formula & symmetry & case & method & result & observed \\
\hline
RbCsGeCl3Br & Amm2, #38 & - & HSE06 hybrid DFT & volume 35 Å^3/atom & - \\
SnCdSc2O6 & R3, #146 & neutral Va_Sc center (site 1 of 2), 40-atom cell & HSE06 hybrid DFT & computed widest band gap in the vicinity of the Fermi level 1.904 eV; computed E_LUMO − E_HOMO 1.730 eV; total spin magnetic moment of the cell 3 μB; highest spin magnetic moment among all atomic sites 0.710 μB & - \\
ScNa3Br6 (0001) & P-31c, #163 & 12.9 Å film & HSE06 hybrid DFT & ionization potential (IP) 8.4 eV & - \\
ZnCdSSe & Pmn21, #31 & Cl_Se center, 1 in 8 & DFT-LDA & computed widest band gap in the vicinity of the Fermi level 0.885 eV; computed E_LUMO − E_HOMO 0.000 eV & Cd0.5Zn0.5S0.5Se0.5 (wurtzite, P63mc): band gap = 2.45 eV (film, 300 K, optical transmission) \\
SnZn2Se4 & P-42m, #111 & neutral Va_Sn center, 28-atom cell & HISS & computed widest band gap in the vicinity of the Fermi level 1.940 eV; computed E_LUMO − E_HOMO 1.940 eV & - \\
SnGaAg4Sb2 & Pmm2, #25 & - & OFR2 & mean density of states in a window of roughly ±0.4 eV centred on EF 0.352 states/eV per atom & - \\
Au3InGaSb & - & (100) film, about 8 Å thick (on the ordered crystal's own axes), with Al for the outermost In & DFT (PBEsol) & electron work function 4.4 eV & - \\
Zn4P6N12S & I-43m, #217 & Sn_P center, 1 in 12 & LAK & total spin magnetic moment of the cell 1 μB; highest spin magnetic moment among all atomic sites 0.072 μB & - \\